Computed values

Ti2Si3C5 [P3m1, No. 156], at 10 GPa
functional: r2SCAN meta-GGA
mean electronic dielectric constant ε_∞: 10.32
direction-averaged n(0): 3.212

AlBNAs [P-6m2, No. 187]
functional: PBE+D3(BJ)
remark: doubtful
mean electronic dielectric constant ε_∞: 9.671
direction-averaged n(0): 3.110

rutile-type ZrO2 [P42/mnm], -2.25% biaxial strain in the (001) plane, other dimensions held
functional: DFT (PBEsol)
mean electronic dielectric constant ε_∞: 5.164
direction-averaged n(0): 2.272
birefringence Δn (n_e − n_o): 0.130
measured: unstrained ZrO2 (phase not stated): electronic permittivity = 4.8 (refractive index squared), refractive index = 2.19, size of the birefringence = 0.07

GeSnO4 [P-42_1m, No. 113]
functional: DFT (PBEsol)
remark: doubtful
mean electronic dielectric constant ε_∞: 4.618
direction-averaged n(0): 2.149

GaAl2As3 [P3m1]
functional: DFT (PBEsol)
remark: doubtful
mean electronic dielectric constant ε_∞: 11.12
direction-averaged n(0): 3.334

GaAl2InO6 [R3, No. 146]
functional: BLYP+D3(BJ)
mean electronic dielectric constant ε_∞: 3.974
direction-averaged n(0): 1.994
birefringence Δn (n_e − n_o): -0.051

MoWS2Se2 [P-6m2, No. 187], -0.5% isotropic strain within the (0001) plane
functional: PBE+D3(BJ)
remark: doubtful
mean electronic dielectric constant ε_∞: 13.04

MoSeTe [P63mc], +1% biaxial strain in the (0001) plane, other dimensions held
functional: PBE+D3(BJ)
remark: doubtful
mean electronic dielectric constant ε_∞: 16.44
direction-averaged n(0): 4.055

3C-SiC [F-43m], +1.5% biaxial strain in the (001) plane
functional: PBE+D3
mean electronic dielectric constant ε_∞: 7.006
direction-averaged n(0): 2.647
birefringence Δn (n_e − n_o): -0.021
measured: unstrained SiC (F-43m): electronic permittivity = 6.52; unstrained SiC (α (4H or 6H)): size of the birefringence = 0.043 (single crystal, at 589 nm); unstrained SiC (β (zincblende), F-43m): refractive index = 2.64

ZnCdLi2P2 [R3m, No. 160], +2% (0001) biaxial strain, out-of-plane dimension fixed
functional: DFT (PBEsol)
remark: doubtful
mean electronic dielectric constant ε_∞: 11.00
direction-averaged n(0): 3.316

cubic cadmium sulphide [F-43m, No. 216], +1% isotropic strain within the (001) plane
functional: DFT (PBE)
remark: doubtful
mean electronic dielectric constant ε_∞: 6.262
direction-averaged n(0): 2.502
measured: unstrained CdS (hawleyite, F-43m): refractive index = 2.5 (at 589 nm); unstrained CdS (zincblende, F-43m): electronic permittivity = 5.27

Cs2HfF6 [Fm-3m], at 5 GPa
functional: DFT (PBE)
mean electronic dielectric constant ε_∞: 2.401
direction-averaged n(0): 1.549
birefringence Δn (n_e − n_o): 0.000

YGaN2 [P3m1], +2.4% biaxial strain in the (0001) plane
functional: DFT (PBE)
remark: doubtful
mean electronic dielectric constant ε_∞: 7.748

NaLiClBr [R3m, No. 160], -1.5% isotropic strain within the (0001) plane
functional: r2SCAN meta-GGA
mean electronic dielectric constant ε_∞: 2.767

Zn5SSe3Te [Imm2], -0.8% biaxial strain in the (001) plane
functional: DFT (PBE)
remark: doubtful
mean electronic dielectric constant ε_∞: 7.465
direction-averaged n(0): 2.732

HfSiC2 [P6_3mc, No. 186], -1.6% isotropic strain within the (0001) plane
functional: r2SCAN meta-GGA
remark: doubtful
mean electronic dielectric constant ε_∞: 11.73

CaCsI2Br [Pmmm, No. 47], -1% isotropic strain within the (001) plane
functional: DFT (PBEsol)
mean electronic dielectric constant ε_∞: 3.568

hexagonal zinc telluride [P6_3mc, No. 186], -0.5% isotropic strain within the (0001) plane
functional: DFT (PBE)
remark: doubtful
mean electronic dielectric constant ε_∞: 8.735
measured: unstrained ZnTe (F-43m): electronic permittivity = 7.3 (optical dielectric constant)

diindium pentatelluride [I4/m, No. 87], uniaxial [001] strain of +2.25%, laterally clamped
functional: DFT (PBEsol)
remark: doubtful
mean electronic dielectric constant ε_∞: 15.73
direction-averaged n(0): 3.967

HgCdBr4 [P-4m2, No. 115], -1% isotropic strain within the (001) plane
functional: PBE+D3(BJ)
mean electronic dielectric constant ε_∞: 4.296
direction-averaged n(0): 2.073

PdBa4O6 [R-3c, No. 167]
functional: DFT (PBE)
remark: doubtful
mean electronic dielectric constant ε_∞: 5.266
direction-averaged n(0): 2.295

InGaAlP3 [Imm2], +2% biaxial strain in the (001) plane, other dimensions held
functional: DFT (PBE)
remark: doubtful
mean electronic dielectric constant ε_∞: 10.40
direction-averaged n(0): 3.224

AlBP2 [P-4m2, No. 115]
functional: DFT (PBEsol)
remark: doubtful
mean electronic dielectric constant ε_∞: 10.29
direction-averaged n(0): 3.207

rutile germania [P4_2/mnm, No. 136], +1.5% isotropic strain within the (001) plane
functional: DFT (PBE)
remark: doubtful
mean electronic dielectric constant ε_∞: 4.628
direction-averaged n(0): 2.151
measured: unstrained GeO2 (P42/mnm): electronic permittivity = 4.4 (along c); unstrained GeO2 (tetragonal, rutile, P42/mnm): refractive index = 2.05

SnSSe [P6_3mc, No. 186], +1.6% (0001) biaxial strain, out-of-plane dimension fixed
functional: PBE+D3(BJ)
remark: doubtful
mean electronic dielectric constant ε_∞: 10.28

AgCl [P63mc]
functional: DFT (PBE)
remark: doubtful
mean electronic dielectric constant ε_∞: 3.746
direction-averaged n(0): 1.935
measured: AgCl (NaCl type, Fm-3m): electronic permittivity = 4.04; AgCl (rock salt (B1), Fm-3m): refractive index = 2.0622 (at 589 nm)

AuCsTe [Pmma, No. 51], -2.4% isotropic strain within the (001) plane
functional: DFT (PBEsol)
remark: doubtful
mean electronic dielectric constant ε_∞: 7.237
direction-averaged n(0): 2.690

InSc3N4 [Pm-3m, No. 221], -1.6% isotropic strain within the (001) plane
functional: DFT (PBE)
remark: doubtful
mean electronic dielectric constant ε_∞: 11.87
direction-averaged n(0): 3.445

zinc-blende magnesia, in the ZnO lattice
functional: DFT (PBEsol)
remark: doubtful
mean electronic dielectric constant ε_∞: 3.051
direction-averaged n(0): 1.747
measured: unstrained MgO (cubic, Fm-3m): electronic permittivity = 2.964; unstrained MgO (fcc, Fm-3m): refractive index = 1.736 (at 589 nm)

Mg2HgSeTe2 [I-4m2]
functional: DFT (PBEsol)
remark: doubtful
mean electronic dielectric constant ε_∞: 8.153
direction-averaged n(0): 2.855

BeS2 [Cccm]
functional: DFT (PBEsol)
remark: doubtful
mean electronic dielectric constant ε_∞: 7.672
direction-averaged n(0): 2.770

zinc-blende scandium mononitride
functional: DFT (PBEsol)
mean electronic dielectric constant ε_∞: 6.723
direction-averaged n(0): 2.593
birefringence Δn (n_e − n_o): 0.000
measured: ScN (Fm-3m): electronic permittivity = 8.3 (film, spectroscopic ellipsometry), refractive index = 2.46